hybrid DFT (HSE06) gives tetragonal CdAg2GeS4 (space group No. 121) (uniaxially strained by -2% along [100]) a computed minimum direct energy gap of 1.651 eV, a strain energy of 0.905 meV per atom and a uniaxial stress (tension positive) of -0.611 GPa. In the lab, unstrained CdAg2GeS4 (orthorhombic, Pna2_1, Pna21) shows a band gap of 2.32 eV.

DFT (LDA) gives cubic In5Mg3Ni4 (space group No. 215) a formation enthalpy of -0.15 eV atom⁻¹.

B3PW91 gives InGaN2 (space group P-4m2) (at 5 GPa) a computed minimum direct energy gap of 1.844 eV. When In0.5Ga0.5N (alloy, wurtzite, P63mc) is measured, the band gap is 1.75 eV (film, 295 K, optical absorption).

DFT (r2SCAN) gives trigonal HgMg5S2Te4 (space group No. 156) an orientationally averaged effective hole mass (harmonic average) of 0.308 mₑ.